Computed values

formula	symmetry	case	functional	remark	result	experiment
N5Nb2TiZr2	I4mm, No. 107	(110) surface plane, 6.6 Å thick layer	r2SCAN meta-GGA	doubtful: the cell's symmetry or starting geometry may have kept it from a lower structure	DOS near E_F (about ±0.2 eV) 0.393 states/eV per atom	-
InIrMg2O6	R3, No. 146	Fe_Ir, substitution level 1/4	HSE06 hybrid DFT	not the ground state	theoretical largest energy gap near the Fermi level 1.044 eV; theoretical E_LUMO − E_HOMO 1.044 eV; total magnetization of the cell 9 μB; largest local spin magnetic moment μ_spin 2.978 μB	-
BrIS2Sc2	-	neutral V_I in a sheet, 36-site supercell	r2SCAN meta-GGA	-	height difference Δz between the highest and lowest atoms 6.054 angstrom; mean outward relaxation of the nearest neighbours around the defect 0.308 angstrom; maximum host-atom displacement Δr_max 0.309 angstrom	-
Mo3Ta	P-1, No. 2	Nb_Mo (site 3 of 4), substitution level 1/24	MACE-MPA-0 (machine-learned potential)	-	substitutional energy 0.04 eV	-
CuGaMg2Se4	I-42m, No. 121	As_Se, substitution level 1/20	r2SCAN meta-GGA	-	total magnetization of the cell 1 μB; largest local spin magnetic moment μ_spin 0.251 μB	-
PtTe4Y5	I4/mmm, No. 139	-	BEEF-vdW	doubtful: it includes the strain energy of another functional's geometry	formation energy from the elements -1.26 eV per atom	-
Sb4O5Br2	P21/c	neutral Sb vacancy (3-fold site), 44-atom cell	HSE06 hybrid DFT	-	theoretical largest energy gap near the Fermi level 1.388 eV; theoretical E_LUMO − E_HOMO 0.759 eV; total magnetization of the cell 1 μB; largest local spin magnetic moment μ_spin 0.188 μB	undoped Sb4O5Br2 (P21/c): band gap 3.4 eV (powder, UV-vis absorption edge)
Pb4S5Sn	C2/m, No. 12	Cl_S (next to 5 Pb and 1 Sn), substitution level 1/15	HSE06 hybrid DFT	doubtful	substitutional energy -0.10 eV	-
MoSe3TeW	P-3m1, No. 164	I_Te, substitution level 1/8	rVV10	doubtful: the cell isn't fully relaxed	substitutional energy 0.87 eV	-
SrCuO2	Cmcm	Nb substituting for Cu, 1 in 8	AM05	doubtful: it includes the strain energy of another functional's geometry	substitutional energy -3.88 eV	-
Bi2NTi6	P-3m1, No. 164	(0001) surface plane, 14.4 Å thick layer	r2SCAN meta-GGA	-	nearest-neighbor distance averaged over all atoms 2.269 angstrom; vertical distance between the film's topmost and bottommost nuclei 12.74 angstrom; separation of the closest pair of atoms 2.045 angstrom	-
AuRuZn2	P4/mmm, No. 123	neutral V_Au, relative to the pure elements, supercell of 32 atoms	r2SCAN meta-GGA	-	defect formation energy 1.30 eV	-